| Formula | Symmetry | System | Functional | Remark | Result | expt. |
|---|---|---|---|---|---|---|
| Hf2InN | P63/mmc | neutral nitrogen-site vacancy | DFT-LDA | - | M_tot(with vacancy) − M_tot(pristine) 0.00 μB | - |
| Zn2SnS4 | I-42m | - | DD-r²SCANH with spin-orbit coupling | - | DD-r²SCANH E_g(min. direct) − E_g(fundamental) 0.00 eV | - |
| ZrTiSe4 | P2/m | - | optB86b-vdW | - | atomic volume 23.3 Å³ per atom | volume 23.13 Å³/atom (diffraction) |
| Pd3B | Pnma | hydrogen in an interstitial position | r2SCAN meta-GGA | - | E_bind (single H interstitial) -0.22 eV; excess volume of the cell with one added H atom over the pristine cell 2.4 Å3; H-induced change in net cell magnetic moment (one atom added) 0.00 μB | - |
| Hf3SnC2 MAX phase | - | - | r2SCAN meta-GGA | - | E_f -0.95 eV/atom | - |
| LaAgTe2 | P2/m | - | r²SCAN+rVV10 | - | E_f -1.16 eV/atom | - |
| r-BS | R-3m | (0001)-oriented surface | r²SCAN+rVV10 | - | E_vac − E_VBM 5.67 eV | - |
| Bi4TeS5 | P21/m | - | HSE06 hybrid DFT | - | calculated minimum direct band gap 1.37 eV | - |
| HgCd2O3 | R-3m | - | a fit to the RPA's screening (on r²SCAN's bands) | - | range-separation parameter μ 1.36 Å⁻¹ | - |
| Mg2Sn2SbP3 | C2 | - | r²SCAN+rVV10 | - | density 3.87 g/cm³; E_hull (compound itself excluded from the hull) 55 meV/atom; atomization energy per atom 3.33 eV/atom | - |
| CdBe2Se3 | Fdd2 | germanium dopant on a selenium site | the study of a defect (r²SCAN, against HSE06's band edges, with one trapped carrier's self-interaction removed) | - | formation energy of the defect with the Fermi level at mid-gap, under growth conditions that favour it 2.45 eV; mid-gap defect formation energy minimised over sites and allowed chemical potentials 2.45 eV | - |
| CdCl2-type NiCl2 | - | - | HSE06 hybrid DFT | - | calculated E_g 4.23 eV | band gap 4.7 eV (single crystal, 100 K, photoconductivity) |
| HoTl | Pm-3m | (110)-oriented surface | r2SCAN meta-GGA | - | workfunction 3.74 eV | - |
| Y2SiTe | R-3m | - | HSE06 hybrid DFT | - | atomic volume 27.3 Å³ per atom | - |
| HfCuGe2 | P4/nmm | (103) surface | r2SCAN meta-GGA | - | workfunction 4.50 eV | - |
| HgCdOSe | Pca21 | neutral Se vacancy | r2SCAN meta-GGA | - | M_tot(with vacancy) − M_tot(pristine) 0.00 μB | - |
| Hf3Cd3O | Fd-3m | - | r²SCAN+rVV10 | - | K_0 131 GPa | - |
| NaInTe2 | I4/mcm | - | r²SCAN+rVV10 | - | E_form of the lowest-energy stoichiometric antisite pair 1.98 eV | - |
| CaTiF5 | C2/c | - | r2SCAN meta-GGA | the magnetic order is undecided | largest atom-resolved magnetic moment 0.69 μB; μ_0M_s 0.11 T; energy change from FM to the most stable non-FM ordering 0.0 meV per magnetic atom | - |
| SbAsTe3 | C2/m | - | r²SCAN+rVV10 | - | E_form of the lowest-energy stoichiometric antisite pair -0.07 eV | - |
| Zr3Cu4Ga4 | Immm | - | r2SCAN meta-GGA | - | atomic volume 15.8 Å³ per atom | - |
| BeIn2Se4 | I-42m | - | r²SCAN+rVV10 | - | calculated E_g 1.52 eV | - |
| spinel MgMn2O4 | I41/amd | - | r2SCAN meta-GGA | - | density 4.33 g/cm³; E_hull (compound itself excluded from the hull) -4 meV/atom; atomization energy per atom 5.15 eV/atom | - |
| double perovskite Ba2NiMoO6 | - | element: O, face: (1 1 1), u: Ni 0 Mo 0 | r²SCAN+U with 0 eV on Ni and 0 eV on Mo | - | surface oxygen vacancy formation energy 2.73 eV | - |
| NpRuGa2 | Cmcm | - | r2SCAN meta-GGA | the magnetic order is undecided | largest atom-resolved magnetic moment 3.22 μB; μ_0M_s 0.57 T; abs(P(E_F)) 44 %; energy change from FM to the most stable non-FM ordering 3 meV per magnetic atom | - |
| In3Se | R-3m | - | r²SCAN+rVV10 | - | E_f -0.28 eV/atom | - |
| Na2Mn2C12O12·2H2O | P21/c | - | r2SCAN meta-GGA | - | E_f -1.09 eV/atom | - |
| Y3CuO6 | P-1 | (1-10)-oriented surface | r²SCAN+U | - | E_vac − E_VBM 6.15 eV | - |
| Y5Ir2Te2 | Cmce | (100) surface | r2SCAN meta-GGA | - | workfunction 3.84 eV | - |
| K2CuSb | Cmcm | - | r2SCAN meta-GGA | - | total magnetic moment per atom 0.00 μB per atom | - |
| Zr2SbP | P63/mmc | - | r2SCAN meta-GGA | - | atomic volume 21.3 Å³ per atom | - |
| ZnAl4 | R-3m | - | r2SCAN meta-GGA | - | density 3.68 g/cm³; E_hull (compound itself excluded from the hull) 16 meV/atom; atomization energy per atom 3.16 eV/atom; DOS(E_F) 0.34 per eV per atom | - |